Computed values

Formula  Space group  System  Functional  Remark  Result  experiment
MoW7  P4/mmm  -  DFT-r2SCAN  -  e-ph resistivity at room temperature (I ∥ ab) 5.723 μΩ cm; e-ph resistivity at room temperature (I ∥ c) 5.678 μΩ cm; λep 0.265; electron MFP at room temperature 17.71 nm  -
HfMoGa  I4mm, tetragonal  -  DFT-PBEsol  -  lowest q = 0 optical phonon frequency ν_opt (minus sign if imaginary) 155.2 1/cm; e-ph resistivity at room temperature (I ∥ ab) 94.38 μΩ cm; e-ph resistivity at room temperature (I ∥ c) 34.80 μΩ cm; λep 0.596; electron MFP at room temperature 2.105 nm  -
IrAsSe  P213, cubic  -  MACE-MPA-0 (machine-learned potential)  -  heat of formation -0.5 eV atom⁻¹  -
Mo2Cr3Fe  R-3m  at 12 GPa  DFT-r2SCAN  -  electronic DOS in a window of about ±0.2 eV centered on the Fermi energy 1.290 states/eV per atom  -
CaBi2O6  P-31m  +0.5% biaxial strain in the (0001) plane  MACE-MPA-0 (machine-learned potential)  -  volume per atom 15 A^3/atom  -
AgBiSBr2  Cmcm, orthorhombic  -  DFT-r2SCAN  -  electron effective mass 0.34 m0  -
In2Al3P2Sb3  R3m, rhombohedral  pressurized to 1 GPa  PET-OMat-S (machine-learned potential)  without LO-TO splitting  maximum zone-center phonon frequency (no LO-TO splitting) 425 1/cm  -
Ca3Cd2Cu2As4  P-3m1  -2.25% biaxial strain in the (11-20) plane  DFT-PBEsol  -  energy relative to the unstrained structure 8.667 meV atom⁻¹; average in-plane normal stress (+ tensile, − compressive) -3.016 GPa  -
Sr2Bi2O7  Imma  -2.4% uniaxial strain along [001], other dimensions held  DFT-HSE06  -  lowest q = 0 optical phonon frequency ν_opt (minus sign if imaginary) 57.61 1/cm  -
In6N5P  P31m  -  DFT-HSE06  -  theoretical band gap 0.6 eV  -
YTi5Al4  P4/mmm, tetragonal  -  DFT-r2SCAN  -  volume per atom 17 A^3/atom  -
Y3InN  Pm-3m, cubic  +1.5% (001) biaxial strain  DFT-PBEsol  -  lowest q = 0 optical phonon frequency ν_opt (minus sign if imaginary) 107.6 1/cm; e-ph resistivity at room temperature (I ∥ ab) 24.25 μΩ cm; e-ph resistivity at room temperature (I ∥ c) 24.57 μΩ cm; λep 0.203; electron MFP at room temperature 10.13 nm  -
CsCl-type titanium aluminide  -  -  DFT (LDA)  doubtful: it includes the strain energy of another functional's geometry  heat of formation -0.3 eV atom⁻¹  TiAl (P4/mmm): formation enthalpy = -72.7 kJ/mol, or -0.377 eV per atom
Ti2Pt2NiCuAl2  P-4m2  at 10 GPa  DFT-r2SCAN  -  lowest q = 0 optical phonon frequency ν_opt (minus sign if imaginary) 43.31 1/cm  -
Nb2Ti3Mn  R-3m, rhombohedral  -  DFT-HSE06  -  heat of formation 0.2 eV atom⁻¹  -
Sr2Sc3InO8  Cm, monoclinic  +1.5% (100) biaxial strain  DFT-PBEsol  -  lowest q = 0 optical phonon frequency ν_opt (minus sign if imaginary) 78.52 1/cm  -